In experiments on Mg1 Se1 (zincblende, F-43m), the band gap is 4.0 eV. Mg1 Se1 in Pmmn was studied in HSE06 hybrid DFT, where its calculated smallest direct gap equals 3.622 eV.

Ba2 Lu1 O6 P1 in Fm-3m was studied in PET-MAD-S 1.6 (machine-learned potential), where its volume equals 12.6 Å³ per atom.

In1 K2 O4 Tl1 in P2/m was studied in r²SCAN+D3(BJ)-ATM, where its lowest optical phonon at the zone centre (negative if imaginary) equals 94.99 cm⁻¹, its mean electronic relative permittivity equals 4.054 and its long-wavelength refractive index (mean over directions) equals 2.013.

Within r2SCAN meta-GGA, Cl6 Hg1 Pd1 Tl2 in C2/m is found to have a formation energy of -0.94 eV per atom.

Within r²SCAN+SOC, Ba1 Si3 Zn1 in I4mm is found to have a formation energy of -0.19 eV per atom.

Within DFT (PBEsol), Au2 Cs1 F8 Rb1 in Imm2 is found to have a lowest optical phonon at the zone centre (negative if imaginary) of 26.26 cm⁻¹, a mean electronic relative permittivity of 2.557 and a long-wavelength refractive index (mean over directions) of 1.599.

C1 Si7 in Pmm2 (+2.4% strain along [010], no Poisson relaxation) was studied in GFN1-xTB (tight binding), where its energy relative to the unstrained cell equals 6.265 meV/atom and its uniaxial stress, positive in tension equals 4.332 GPa.

Cu1 Mg1 Ni1 Y1 in F-43m was studied in DFT-LDA, where its density of states within about 0.2 eV of the Fermi level equals 0.624 states/eV per atom and its mean Fermi velocity equals 5.527 10⁵ m/s.

Within r²SCAN+D3(BJ), Ge1 S2 Se2 Si1 in P21 (remark: doubtful) is found to have a hole mass (harmonic mean over directions) of 2.123 m_e.

Within r²SCAN+D3(BJ), At1 O2 Ta1 in Cmcm is found to have a volume of 19.8 Å³ per atom.

In the lab, unstrained KNbO3 (P4mm) shows a volume of 12.98 Å³/atom (diffraction). rhombohedral KNbO3 in R3m (uniaxially strained by -0.75% along [1-100]) was studied in TM, where its volume equals 13.1 Å³ per atom.

Cu1 Sc1 Ti4 in P4/mmm was studied in r²SCAN+SOC, where its formation energy equals -0.01 eV per atom.

Within N12, Pb3Sn3S4Se2 in P3m1 (remark: doubtful: the differences between the cells may be largely numerical noise or rounding; without LO-TO splitting) is found to have a highest zone-center phonon frequency of 225 cm⁻¹.

Within DFT (PBEsol), Be1 Pb1 S1 Se1 in R3m is found to have an elastic constant C33 of 12.26 GPa, an elastic constant C44 of 2.87 GPa and a Poisson's ratio (Hill average) of 0.271.

Co1 Ni2 Ru3 in Pmmm was studied in PBEsol+DMFT, where its largest lasting moment of a d shell in the paramagnet equals 0.529 μB, its largest instantaneous moment of a d shell equals 1.577 μB and its mass enhancement of the quasiparticles equals 1.515.

Within r2SCAN meta-GGA, Ca1 Sr1 Te3 Zn1 in Cmcm is found to have a density of 4.956 g/cm³, a mean distance to the nearest neighbour of 2.867 Å, a lattice constant a of 4.413 Å, a lattice constant b of 14.67 Å, a lattice constant c of 11.92 Å and a mean distance from Sr to its 6 nearest neighbours of 3.397 Å.

Al1 Au1 S4 Sn1 in I-4 (lattice fixed to that of AgAlSnS4) was studied in r2SCAN meta-GGA (remark: without LO-TO splitting), where its highest zone-center phonon frequency equals 441 cm⁻¹.

Within DFT (PBEsol), Mg1 Rh1 Sb1 in F-43m is found to have a density of states within about 0.2 eV of the Fermi level of 0.575 states/eV per atom, a mean Fermi velocity of 7.276 10⁵ m/s, a shear modulus (Hill average) of 34.83 GPa, a Young's modulus (Hill average) of 94.24 GPa, an elastic constant C11 of 152.8 GPa and an elastic constant C12 of 83.85 GPa.

Ca1 F2 N2 Sr3 in R-3m was studied in HSE06 hybrid DFT, where its calculated band gap equals 2.40 eV.

Within MACE-MPA-0 (machine-learned potential), As1 Cd4 P2 Rb1 in R-3m (+1.5% biaxial (0001) strain at constant perpendicular cell length) is found to have an energy relative to the unstrained cell of 3.777 meV/atom and a mean in-plane stress, positive in tension of 1.450 GPa.

Al2 Se5 in I4/m (+1% (001) biaxial strain) was studied in r²SCAN+D3(BJ)-ATM, where its static dielectric constant equals 22.2.

ordered HgTe0.75Se0.25 in P-43m was studied in DFT (PBEsol), where its bulk modulus equals 44 GPa.

Within HSE06 hybrid DFT, Ge1 Si3 Sn2 in P3m1 is found to have a formation energy of 0.13 eV per atom.

When Al1 P1 (F-43m) is measured, the bulk modulus is 95 GPa. Al1 P1 in Cmc21 was studied in r2SCAN meta-GGA, where its bulk modulus equals 91 GPa.